Computed values

At the HSE06 level, a Mo_{Ni} center in 2H-BaNiO3 in P63/mmc, no. 194 (1-in-6 replacement) shows a calculated largest energy gap near the Fermi level of 2.740 eV, a calculated energy gap between occupied and unoccupied states of 2.740 eV, a total magnetization of the cell of 2 μB and a largest local spin magnetic moment μ_spin of 0.840 μB.
According to HSE06, a neutral Al-on-Ga antisite in GaAlB2P4 in Pm (64-atom cell) has a calculated largest energy gap near the Fermi level of 1.237 eV and a calculated energy gap between occupied and unoccupied states of 1.237 eV.
According to HSE06, a neutral Hg vacancy in Ba2HgSb2 in Cmc21 (30-atom cell) (remark: doubtful: the k-mesh, or the interpolation on it, may be too coarse) has a calculated largest energy gap near the Fermi level of 0.552 eV.
According to HSE12, a Sb_{P} center (site 1 of 8) in rhombohedral In3Al5P8 in R3m, no. 160 (1-in-24 replacement) has a calculated largest energy gap near the Fermi level of 1.627 eV and a calculated energy gap between occupied and unoccupied states of 1.627 eV.
According to HSE06, a Cd_{Ga} center (site 2 of 2) in tetragonal Ga3BP4 in P-4m2, no. 115 (1-in-12 replacement) has a calculated largest energy gap near the Fermi level of 0.749 eV, a calculated energy gap between occupied and unoccupied states of 0.000 eV and a largest local spin magnetic moment μ_spin of 0.103 μB.
At the BLYP level, monoclinic B7P4AsSb2 in Cm, no. 8 shows a calculated largest energy gap near the Fermi level of 0.946 eV and a calculated energy gap between occupied and unoccupied states of 0.946 eV.
According to r²SCAN+D3(BJ), a neutral W vacancy (next to 6 Se) in W3MoSSe7 in Cm (24-atom cell) has a calculated largest energy gap near the Fermi level of 0.227 eV and a calculated energy gap between occupied and unoccupied states of 0.000 eV.
At the LDA level, a neutral Ar_{i} center in orthorhombic SiO2 in Cmc21, no. 36 (calculated in a cell of 24 atoms) shows a calculated largest energy gap near the Fermi level of 5.568 eV and a calculated energy gap between occupied and unoccupied states of 5.568 eV. Measurements on undoped SiO2 (phase not stated) find a band gap of 9.0 eV (300 K).
According to DD-r²SCANH, Ca4BiTe2Br in I4/mmm has a calculated largest energy gap near the Fermi level of 2.247 eV and a calculated energy gap between occupied and unoccupied states of 2.247 eV.
At the DSH level, a H_{O} center (site 3 of 4) in monoclinic Zn3Ta2O8 in C2/c, no. 15 (1-in-16 replacement) shows a calculated largest energy gap near the Fermi level of 3.945 eV, a calculated energy gap between occupied and unoccupied states of 2.311 eV, a total magnetization of the cell of 1 μB and a largest local spin magnetic moment μ_spin of 0.418 μB. In experiments on undoped Zn3Ta2O8 (C2/c), the band gap is 4.5 eV (powder, UV-Vis diffuse reflectance).
At the HSE06 level, Pt substituting for Au in Cs5AuO2Se in P4/mmm (1 in 4) (remark: doubtful) shows a calculated largest energy gap near the Fermi level of 1.573 eV.
According to r²SCAN-L, rhombohedral Ba4N2FBr in R-3m, no. 166 has a calculated largest energy gap near the Fermi level of 1.123 eV and a calculated energy gap between occupied and unoccupied states of 1.123 eV.
According to r2SCAN, a Ge_{As} center (site 4 of 4) in trigonal Ga7AlP4As4 in P3m1, no. 156 (1-in-12 replacement) has a calculated largest energy gap near the Fermi level of 0.919 eV and a calculated energy gap between occupied and unoccupied states of 0.000 eV.
According to ωB97X, trigonal Mn2Ga2S5 in P-3m1, no. 164 (remark: not the ground state) has a calculated largest energy gap near the Fermi level of 5.759 eV, a calculated energy gap between occupied and unoccupied states of 5.759 eV and a largest local spin magnetic moment μ_spin of 4.504 μB. As measured, Mn2Ga2S5 (P-3m1) has a band gap of 1.58 eV (powder, diffuse reflectance).
At the MN15-L level, monoclinic LaP2 in Cc, no. 9 shows a calculated largest energy gap near the Fermi level of 0.801 eV and a calculated energy gap between occupied and unoccupied states of 0.801 eV.
According to SCAN+rVV10, a Ga_{Ge} center in orthorhombic GeSi5 in Pmn21, no. 31 (1-in-4 replacement) has a calculated largest energy gap near the Fermi level of 0.429 eV and a calculated energy gap between occupied and unoccupied states of 0.000 eV.
At the HSE06 level, Te substituting for Br in BaHOBr in Pnma (1 in 8) shows a calculated largest energy gap near the Fermi level of 2.861 eV, a calculated energy gap between occupied and unoccupied states of 1.425 eV, a total magnetization of the cell of 1 μB and a largest local spin magnetic moment μ_spin of 0.595 μB.
At the r2SCAN level, monoclinic Na20Pd10S19O in Cm, no. 8 shows a calculated largest energy gap near the Fermi level of 1.189 eV and a calculated energy gap between occupied and unoccupied states of 1.189 eV.
At the HSE06 level, a Sn_{Ga} center (site 5 of 5) in monoclinic ScGa5Al2N8 in Cm, no. 8 (1-in-10 replacement) shows a calculated largest energy gap near the Fermi level of 2.960 eV and a calculated energy gap between occupied and unoccupied states of 0.000 eV.
According to DSH, a Si_{N} center in orthorhombic Na5WNO4 in Cmc21, no. 36 (1-in-4 replacement) (remark: doubtful: the run may have ended in a false, metastable or unconverged electronic or spin state) has a calculated largest energy gap near the Fermi level of 1.866 eV, a calculated energy gap between occupied and unoccupied states of 0.000 eV and a largest local spin magnetic moment μ_spin of 0.300 μB.
According to r²SCAN0, Sr substituting for K in KReO4 in C2/c (1 in 4) has a calculated largest energy gap near the Fermi level of 4.180 eV, a calculated energy gap between occupied and unoccupied states of 0.000 eV, a total magnetization of the cell of 1 μB and a largest local spin magnetic moment μ_spin of 0.430 μB.
At the DD-PBE0 level, a Rh_{In} center in hexagonal InGaO3 in P63/mmc, no. 194 (1-in-6 replacement) shows a calculated largest energy gap near the Fermi level of 2.812 eV and a calculated energy gap between occupied and unoccupied states of 2.812 eV. In experiments on undoped InGaO3 (β-Ga2O3 type, C2/m), the band gap is 3.3 eV (approximate).
According to HSE06, a neutral V_{Y} center in rhombohedral YCd2SbO6 in R3, no. 146 (calculated in a cell of 40 atoms) has a calculated largest energy gap near the Fermi level of 2.217 eV, a calculated energy gap between occupied and unoccupied states of 0.440 eV, a total magnetization of the cell of 3 μB and a largest local spin magnetic moment μ_spin of 0.447 μB.
At the mBJ level, a neutral V_{S} center (3-fold site) in orthorhombic Sr2SiS4 in Ama2, no. 40 (calculated in a cell of 28 atoms) shows a calculated largest energy gap near the Fermi level of 3.172 eV and a calculated energy gap between occupied and unoccupied states of 3.172 eV. In experiments on Sr2SiS4 (P21/m), the optical gap is 4.35 eV (roughly, the onset of absorption, at an unstated temperature, by diffuse reflectance, on a powder).